First-principles data

We ran GGA-PBEsol on Hf1 In1 Ti1 Zn1 [P4mm] and found that its in-plane ρ_0 × λ (⊥ c) is 9.732 10⁻¹⁶ Ω m², its ρλ along the c-axis is 32.50 10⁻¹⁶ Ω m², its ν (Hill average) is 0.297, its aggregate compressional wave velocity V_P is 4.409 km s⁻¹, its polycrystalline transverse sound velocity is 2.369 km s⁻¹ and its θ_D from the mean sound velocity is 301.3 K.
We ran r²SCAN on Cd3 Mg1 Te4 [P3m1] and found that its mass per unit volume is 5.183 g/cm³, its average nearest-neighbour interatomic distance is 2.826 angstrom, its lattice parameter along the a axis is 4.619 angstrom, its c is 15.12 angstrom and its mean Cd-site bond distance (CN = 4) is 2.838 angstrom.
When Cr1 Ni2 [P6₃/mmc] is calculated with GGA-PBEsol, the volume per atom is 10.6 Å3/atom.
When Ga1 Na3 O8 P2 [C2/m] is calculated with MGGAC, the theoretical direct gap E_g,dir is 5.738 eV.
We ran GGA-PBEsol on B4 V3 [Immm] (+2% uniaxial strain along [100]) (remark: without LO-TO splitting) and found that its maximum zone-center phonon frequency (no LO-TO splitting) is 913 1/cm.
When hexagonal Fe₃Sn is calculated with HSE12, the N(E) within ~0.2 eV of E_F is 0.268 states/eV per atom, the near-E_F spin polarization is -17.88 % and the largest atomic spin magnetic moment is 3.166 Bohr magnetons. Experimentally, it has an ordered moment of 2.27 μB (single crystal, for Fe, 2 K, SQUID saturation magnetisation per Fe).
We ran OFR2 on Al3 Ga1 Lu1 Ti2 [Fmm2] and found that its N(E) within ~0.4 eV of E_F is 0.839 states/eV per atom and its formation energy referenced to the I4/mmm phases of LuTi₂Ga₄ and LuTi₂Al₄ is -2.613 meV per atom.
We ran GGA-PBEsol on Cu5 W1 [Cmmm] and found that its θ_D from the mean sound velocity is 326.8 K.
When C6 Si5 W1 [P3m1] is calculated with vdW-DF3-opt1, the N(E) within ~0.4 eV of E_F is 0.182 states/eV per atom.
We ran HSE03 on Nb5 Pt3 [Cmmm] and found that its volume per atom is 16.6 Å3/atom.
We ran HSE06 on Ag1 Ge1 Se4 Tl1 [I4̄] and found that its theoretical direct gap E_g,dir is 1.139 eV.
When TaNbCS2 [C2/m] (on the lattice of TaNbCSe2) is calculated with rVV10 (remark: without LO-TO splitting), the maximum zone-center phonon frequency (no LO-TO splitting) is 560 1/cm.